DFT results

Compound & Symmetry & System & measured & Functional & Remark & Result \\
\hline
InAlGa2O6 & Cm & - & - & HSE & - & average volume per atom 11.0 Å³ per atom \\
Al₂SnI₆ & R3 & - & - & HSE06+D3 & - & maximum zone-centre vibrational frequency of the computational cell 458.1 cm^-1 \\
ordered Mg₀.₂₅Zn₀.₇₅S₀.₅Se₀.₅ & Pm & - & - & r²SCAN & - & calculated band-gap energy 2.40 eV \\
Ag₂LiSb & P6₃/mmc & - & - & vdW-DF-cx & - & average volume per atom 20.1 Å³ per atom \\
2H-WSe2 & P63/mmc & +3% uniaxial strain along [11-20] & - & PET-OMAD-S+D3(BJ) (machine-learned potential) & - & strain energy Es 9.783 meV/atom; tension-positive uniaxial stress 5.496 GPa \\
Mg₂ZrO₄ & C2/m & - & - & r²SCAN & - & calculated band-gap energy 4.46 eV \\
Y₂In₂Se & C2/m & - & - & HSE & - & average volume per atom 25.8 Å³ per atom \\
B2 PdIn & - & uniaxial [111] strain of +0.75% & - & HSE & - & lowest zone-center optical phonon frequency (negative if imaginary) 131.8 cm^-1 \\
ordered Zn₀.₇₅Cd₀.₂₅Sn₂ & Pm3̄m & - & - & MACE-MPA-0 (machine-learned potential) & without LO-TO splitting & maximum zone-center phonon frequency (no LO-TO splitting) 126 cm^-1 \\
ScHfZr₃ & Cm & +1.6% (001) biaxial strain & - & PET-OMat-S (machine-learned potential) & - & average volume per atom 23.4 Å³ per atom \\
ordered Mg₀.₂₅Cd₀.₇₅Te & P3m1 & +2% strain along [11̄00], no Poisson relaxation & - & HSE & - & calculated lowest direct band-gap energy E_dir 1.732 eV; strain energy Es 2.521 meV/atom; tension-positive uniaxial stress 1.146 GPa \\
HfSi2 & P6222 & - & HfSi2 (Cmcm): volume 16.23 Å³/atom (diffraction) & HSE & - & average volume per atom 16.0 Å³ per atom \\
TiNiSi & P6₃mc & - & - & GGA-PBEsol & - & ΔHf -0.86 eV per atom \\
Y₃PdAg₂ & P4/mmm & under an applied pressure of 1 GPa & - & r²SCAN & - & lowest zone-center optical phonon frequency (negative if imaginary) 58.84 cm^-1 \\
γ′-trinickel aluminide & - & +1.2% (110) biaxial strain & unstrained Ni3Al (L12, Pm-3m): saturation moment per atom 0.0575 μB & WC & doubtful: the smearing may have much effect on the result & total magnetic moment per atom 0.16 μB/atom \\
Sr₂Au₂ZnSi₅ & Amm2 & uniaxial [100] strain of +1% & - & r²SCAN & - & average volume per atom 19.8 Å³ per atom \\